DFT results

Crystal, Symmetry, System, measured, Theory, Remark, Result
cubic perovskite CaMoO3, Pm-3m, at 12 GPa, -, PET-OMAD-S (machine-learned potential), -, minimum optical phonon frequency ω_min at the Γ point (imaginary modes negative) -30.70 cm-1
Ca2ScVO6, I4/m, biaxially strained by +1% in the (001) plane, -, GGA-PBE, doubtful, hole effective mass (harmonic mean over directions) 2.324 m₀
NiPS3, C2/m, +2% uniaxial strain along [100], "unstrained NiPS3 (monoclinic layered, C2/m): band gap 1.8 eV (single crystal, spectroscopic ellipsometry)", vdW-DF-cx, not the ground state, calculated band gap 0.00 eV
ordered WS1.5Se0.5, P-3m1, -, -, PBE+D3(BJ), -, ρ 8.345 g/cc; mean distance to the closest neighbouring atom 2.430 angstrom; a 3.184 angstrom; c 24.61 angstrom
TiMoC2, P4/mmm, at the lattice parameters of TiZrC2, -, r²SCAN, -, elastic modulus C13 77.38 GPa; elastic modulus C33 336.8 GPa; elastic modulus C44 160.0 GPa; isotropic Poisson ratio (VRH) 0.164; polycrystalline longitudinal sound velocity 7.646 km s⁻¹; transverse sound velocity vt of the polycrystalline aggregate 4.849 km s⁻¹
Ga5AlN6, P31m, biaxially strained by +0.75% in the (0001) plane, -, HSE06@PBE, -, calculated band gap 3.24 eV
La2NiScO6, P4/mmm, -, -, MACE-MPA-0 (machine-learned potential), -, minimum optical phonon frequency ω_min at the Γ point (imaginary modes negative) -92.00 cm-1
MoReS2Se2, Cm, biaxially strained by +3% in the (100) plane, -, optB88-vdW, -, density of states within about 0.2 eV of the Fermi energy 0.518 states/eV per atom
ZnSiO3, Ibam, C2/c symmetry prior to optimization, -, GGA-PBE, -, GH 30.01 GPa; E_Hill 82.82 GPa; total-energy difference E − E_Ibam 0.030 meV/atom; isotropic Poisson ratio (VRH) 0.380; polycrystalline longitudinal sound velocity 6.885 km s⁻¹
Ni4GeSi, Pmmn, -, -, GGA-PBE, -, average volume per atom 11.5 A^3/atom
CrTiZrN3, Imm2, -1% biaxial strain in the (001) plane, -, GGA-PBE, -, net magnetic moment μ 0.36 Bohr magnetons per atom
NaMg4LaSb4, P2/m, -, -, GGA-PBEsol, -, minimum optical phonon frequency ω_min at the Γ point (imaginary modes negative) 58.12 cm-1
Se, P3_121, -1% strain applied along the [0001] axis, -, PBE+D3(BJ), -, minimum optical phonon frequency ω_min at the Γ point (imaginary modes negative) 128.2 cm-1
NaTaS3, R3c, -, -, GGA-PBEsol, -, minimum optical phonon frequency ω_min at the Γ point (imaginary modes negative) 42.58 cm-1
Ga4Al2As5Sb, Pm, -, -, RPBE+D3, doubtful: it includes the strain energy of another functional's geometry, ΔEf -0.34 eV/atom
In2GaAlO6, P-6m2, at the lattice parameters of Sc2GaAlO6, -, GGA-PBE, doubtful, hole effective mass (harmonic mean over directions) 1.681 m₀
karrooite (MgTi2O5), -, -, -, GGA-PBEsol, -, maximum first-shell bond length around oxygen 2.193 angstrom
LiZnN, F-43m, -, -, CHGNet 0.3.0 (machine-learned potential), -, compression modulus 126 GPa
trigonal Te, P3121, -1.5% biaxial strain in the (0001) plane, -, PBE+D3(BJ), -, strain-induced change in total energy 2.141 meV/atom; average in-plane stress (tensile positive) -0.745 GPa
HfMoSe2Te2, -, atomically thin sheet, -, GGA-PBEsol, -, density of states within about 0.2 eV of the Fermi energy 0.583 states/eV per atom
ordered In0.5Ga0.5Sb, P3m1, -, -, GGA-PBE, doubtful, GH 22.40 GPa; E_Hill 56.47 GPa; elastic modulus C11 70.64 GPa; elastic modulus C12 25.99 GPa; elastic modulus C13 18.57 GPa; elastic modulus C33 86.48 GPa
GaTe, -, sheet, -, GGA-PBEsol, -, E_vac − E_VBM 5.35 eV
Ag3Zn, R-3m, -, -, PET-OMat-S (machine-learned potential), -, minimum optical phonon frequency ω_min at the Γ point (imaginary modes negative) 44.85 cm-1
AgNi, P4/mmm, +2.4% strain applied along the [001] axis, -, CHGNet 0.3.0 (machine-learned potential), -, strain-induced change in total energy 2.655 meV/atom; axial stress under uniaxial loading (tensile positive) 2.408 GPa